As measured, unstrained CaMoO4 (tetragonal scheelite, I41/a) has a band gap of 3.79 eV (powder, UV-vis diffuse reflectance). HSE06 predicts that scheelite-type calcium molybdenum oxide (I41/a) (+1.5% [110] uniaxial strain) has a calculated energy band gap of 5.04 eV.

In the lab, KTaO3 (Pm-3m) shows a volume of 12.69 Å³/atom (298 K, diffraction). SevenNet-0+D3(BJ) (machine-learned potential) gives potassium tantalum oxide (KTaO3) (Cmmm) a volume per atom of 13.6 Å^3/atom.

r²SCAN predicts that Ag2CuTaTe4 (P-42m) has a volume per atom of 30.9 Å^3/atom.

HISS+SOC predicts that V2CP MAX phase (P63/mmc) has a calculated energy band gap of 0.00 eV.

MACE-MPA-0 (machine-learned potential) gives LiAuH2 (R-3m) (-2% [11-20] uniaxial strain) (remark: without LO-TO splitting) a highest Γ-point phonon frequency of 1972 cm-1.

r²SCAN predicts that SrCa2Bi2 (P-3m1) has a minimum optical phonon frequency ω_min at the Γ point (imaginary modes negative) of 56.61 cm-1, an average lattice thermal conductivity at room temperature of 2.289 W/m·K, a phonon thermal conductivity κph in the plane normal to c at room temperature of 2.261 W/m·K, a c-axis phonon thermal conductivity κph at room temperature of 2.344 W/m·K and an orientation-averaged phonon thermal conductivity at room temperature for isotopically pure material of 2.297 W/m·K.

r²SCAN gives Sc2N (P63mc) a volume per atom of 16.1 Å^3/atom.

vdW-DF3-opt1 gives LaScCu2 (Fm-3m) a volume per atom of 20.1 Å^3/atom.